| Compound | Space group | Case | Functional | Remark | ΔEf [eV/atom] | experiment |
|---|---|---|---|---|---|---|
| MnFeF6 | R-3 | - | r²SCAN | not the ground state | -2.7 | - |
| CaY2Au2AgIn3 | Cm | - | r²SCAN | - | -0.7 | - |
| Hf3Ti3Ni4Zn2 | I4/mmm | I4/mmm order with 78% unlike pairs | PBEsol | - | -0.3 | - |
| BaV2SnO6 | P4/mmm | - | r2SCAN+rVV10 | doubtful: it includes the strain energy of another functional's geometry | -2.6 | - |
| Be2AlGaSi2As6 | P1 | - | HSE06 | - | -0.4 | - |
| RbKAuBr4 | Pmmm | - | MS-PBEl | doubtful: it includes the strain energy of another functional's geometry | -1.1 | - |
| LaNiAl | P-6m2 | - | HSE06 | doubtful: it includes the strain energy of another functional's geometry | -0.4 | - |
| Pb2Hg3Se2Te3 | C2/m | - | r2SCAN-L | doubtful: it includes the strain energy of another functional's geometry | -0.2 | - |
| ScAuLiAl | F-43m | - | r²SCAN | - | -0.7 | - |
| Sn4GeSi3 | P3m1 | - | WC | doubtful: it includes the strain energy of another functional's geometry | 0.2 | - |
| TiPtS3Te | P3m1 | - | LAK | doubtful: it includes the strain energy of another functional's geometry | -0.9 | - |
| W5AlN6 | P3m1 | - | rVV10 | doubtful: it includes the strain energy of another functional's geometry | -0.3 | - |
| MnFeCo2Ge2 | Pmc21 | - | MACE-MPA-0 (machine-learned potential) | doubtful: it relaxed to a cell whose proportions differ from the given one's by over 8% | -0.2 | - |
| In2AlPAs2 | Pm | - | PBEsol | - | -0.3 | - |
| ScMn2In4 | I4/mmm | - | rev-vdW-DF2 | doubtful: it includes the strain energy of another functional's geometry | 0.1 | - |
| K2Se5 | C2/m | - | r2SCAN+D3(BJ) | - | -0.7 | - |
| Zn2SnTe4 | I-42m | - | r²SCAN | - | -0.4 | - |
| TiTaRuCo3 | R3m | - | mBEEF | doubtful: it includes the strain energy of another functional's geometry | -0.2 | - |
| CdY2Cu2 | P4/mbm | - | vdW-DF2 | doubtful: it includes the strain energy of another functional's geometry | -0.4 | - |
| SrWO4 | I41/amd | - | LAK | - | -2.9 | SrWO4 (I41/a): formation enthalpy -1639 kJ/mol, or -2.832 eV/atom (298 K, Barin's thermochemical tables) |
| CaRhH6 | R-3m | - | LDA | doubtful: it includes the strain energy of another functional's geometry | -0.4 | - |
| HfCuSiP | P4/nmm | - | PBEsol | - | -0.7 | - |
| K2MgH4 | I4/mmm | - | LDA | - | -0.4 | - |
| NbRh2Co | P4/mmm | - | PBEsol | - | -0.4 | - |
| AlNi2Cu5 | C2/m | - | PBEsol | - | -0.1 | - |
| Cs2Rh2NiS4 | Cmcm | - | PET-OMat-S (machine-learned potential) | - | -0.7 | - |
| BaAl2HfO6 | P4/mmm | - | SevenNet-0 (machine-learned potential) | - | -2.9 | - |
| In5AlP4Sb2 | P3m1 | - | SevenNet-l3i5 (machine-learned potential) | - | -0.2 | - |
| Mn4Al | I4/m | - | PBEsol | - | -0.1 | - |
| PtNi2Ge | I-4m2 | - | PBEsol | - | -0.3 | - |
| Sn3S2Se2Te2 | P3m1 | P3m1 atomic arrangement with 0% mixed pairs | PET-OMat-S (machine-learned potential) | doubtful: it includes the strain energy of another functional's geometry | -0.2 | - |
| ErAuAg | I4mm | - | r²SCAN | - | -0.8 | - |